We ran hybrid DFT (HSE06) on Ga6P2As3Sb (Pmm2) (on the lattice of In6P2As3Sb) and found that its calculated bandgap is 0.00 eV. When AuAlSe2 (P-4m2, #115) is calculated with r2SCAN+rVV10 (remark: doubtful: the gap is so narrow that the bands may be inverted), the harmonic average of the effective mass of holes over crystal directions is 0.141 mₑ. When MgGaAlSe2STe (P1, #1) is calculated with DFT (PBEsol), the incompressibility is 36 GPa. We ran DFT (PBEsol) on RbC2O2 (C2/m, #12) (on the lattice of CsC2O2) and found that its static εr is 9.2. When Mo3Cr5 (P4/mmm, #123) is calculated with PET-OMat-S (machine-learned potential), the frequency of the lowest Γ-point optical mode (negative values denote imaginary frequencies) is 80.98 1/cm. We ran r2SCAN+rVV10 on Ru3Ni (P-6m2, #187) and found that its enthalpy of formation is 0.09 eV atom⁻¹. When YNi4Ge (Cmmm) is calculated with r2SCAN+rVV10, the DOS within ~0.4 eV of EF is 0.643 states/eV per atom. We ran vdW-DF2 on HfPdNi2Ge2 (P4mm, #99) and found that its DOS within ~0.2 eV of EF is 1.000 states/eV per atom. We ran SCAN on ZnHgSnGeP4 (I-4, #82) and found that its calculated bandgap is 0.73 eV. When CdHg2Zn3Se6 (Pmm2, #25) is calculated with PET-OMat-S+D3(BJ) (machine-learned potential), the lattice thermal conductivity at 300 K, averaged over x, y and z is 1.195 W/m·K and the mean κ_lat of the monoisotopic crystal at T = 300 K is 1.210 W/m·K. We ran hybrid DFT (HSE06) on InAl2P3 (Imm2, #44) (+1.2% biaxial strain in the (001) plane) and found that its calculated smallest direct gap is 2.379 eV. When Sc3Pd2Zn (P4/mmm, #123) is calculated with HISS (remark: without LO-TO splitting), the highest Γ-point phonon frequency is 278 1/cm. When Cs3PS3 (R3m, #160) is calculated with BLYP (remark: doubtful: it relaxed to a cell whose proportions differ from the given one's by over 8%), the harmonic average of the effective mass of holes over crystal directions is 2.968 mₑ, the C11 is 12.49 GPa, the C12 is 3.71 GPa, the C13 is 10.59 GPa and the C33 is 34.88 GPa. When HfNbTa2Ge2 (Cmcm, #63) (at 5 GPa) is calculated with PET-MAD-S 1.6 (machine-learned potential), the frequency of the lowest Γ-point optical mode (negative values denote imaginary frequencies) is -59.54 1/cm. When FrAtBrCl (R3m, #160) is calculated with DFT (PBEsol), the calculated bandgap is 1.75 eV. When alpha-MgCl2 is calculated with PBEsol+D3(BJ), the cell volume per atom is 20.9 A^3/atom. In the lab, MgCl2 (R-3m) shows a volume of 21.88 Å³/atom (diffraction).